DFT results

Zr$_8$Cu$_2$FeNi (P422)
functional: EAM (force field)
volume: 18.0 Å³/atom

Mg$_2$Hg$_2$SeTe$_3$ (Pm)
functional: PBEsol
volume: 32.2 Å³/atom

L12 Fe$_3$Ge
functional: PBEsol
volume: 11.6 Å³/atom
experiment: Fe3Ge (P63/mmc): volume = 12.21 Å³/atom (diffraction)

CdSn$_5$S$_6$ (C2/m)
functional: SevenNet-l3i5 (machine-learned potential)
volume: 24.4 Å³/atom

Sr$_2$P (Fd-3m)
functional: SevenNet-l3i5 (machine-learned potential)
volume: 41.4 Å³/atom

TiAuZnGa (P-1)
functional: PBEsol
volume: 15.3 Å³/atom

VWIrRh$_5$ (Amm2)
functional: PET-OMAD-S (machine-learned potential)
volume: 13.6 Å³/atom

BeCdSe$_2$ (Pmn2$_1$)
functional: PBEsol
volume: 21.7 Å³/atom

Ag$_8$Al (I4/mmm)
functional: r²SCAN
volume: 17.0 Å³/atom

VHfTaO6 (P42nm)
functional: CHGNet 0.3.0 (machine-learned potential)
volume: 11.9 Å³/atom

Hg$_2$Zn$_3$Se$_2$Te$_3$ (R3m)
functional: Stillinger-Weber (force field)
volume: 28.3 Å³/atom

LiI (Fm-3m)
functional: PBEsol
volume: 25.9 Å³/atom
experiment: volume = 27.00 Å³/atom (diffraction)

RhSn$_4$ (I4$_1$/acd)
functional: PET-OMAD-S (machine-learned potential)
volume: 22.6 Å³/atom

Mg$_2$ZnS$_2$Se (Cmc2$_1$)
functional: r²SCAN
volume: 22.7 Å³/atom

Cu$_3$AgZn$_2$Ge$_2$Se$_8$ (C2)
functional: PET-OMat-S (machine-learned potential)
volume: 23.3 Å³/atom

HfTe (P4/nmm)
functional: rVV10
volume: 25.8 Å³/atom

ScAg$_2$InO$_4$ (P-3m1)
functional: SevenNet-0 (machine-learned potential)
volume: 14.8 Å³/atom

TaSe$_2$ (R-3m)
functional: r2SCAN+D3(BJ)
volume: 22.4 Å³/atom
experiment: TaSe2 (P63/mmc): volume = 21.75 Å³/atom (diffraction)

Ir$_2$AgPt$_3$Ni$_2$Al$_8$ (Amm2)
functional: r²SCAN
volume: 13.7 Å³/atom

orthorhombic LaScO3 (Pnma)
functional: PBEsol
volume: 13.1 Å³/atom
experiment: volume = 13.31 Å³/atom (diffraction)

Be$_2$HgZnTe$_2$Se$_2$ (Cm)
functional: r²SCAN
volume: 24.2 Å³/atom

In$_3$Al$_3$GaP$_2$As$_5$ (Cm)
functional: PBEsol
volume: 24.2 Å³/atom

Cs$_4$CuAg$_3$O$_4$ (Fmm2)
functional: PBEsol
volume: 25.6 Å³/atom

Ni$_3$Ag$_6$InSb (Cm)
functional: PBEsol
volume: 15.7 Å³/atom

In5NAs3Sb (Cm)
functional: r²SCAN
volume: 26.5 Å³/atom

Pt3SeTe5 (P31m)
functional: PBEsol
volume: 23.6 Å³/atom

InAlGa3P3As2 (Cm)
functional: GFN1-xTB (tight binding)
volume: 23.0 Å³/atom

Zr$_3$Pt$_3$ZnAl$_2$ (Amm2)
functional: PBEsol
volume: 17.3 Å³/atom

In$_3$GaSc$_2$P$_6$ (C222)
functional: r²SCAN
volume: 24.9 Å³/atom

AgAl$_3$In$_2$Se$_8$ (P-4)
functional: WC
volume: 25.7 Å³/atom

NaIBr3 (P-1)
functional: PBEsol
volume: 34.4 Å³/atom

Ba$_2$Sn$_2$S$_5$O (I4/mmm)
functional: SevenNet-l3i5 (machine-learned potential)
volume: 24.4 Å³/atom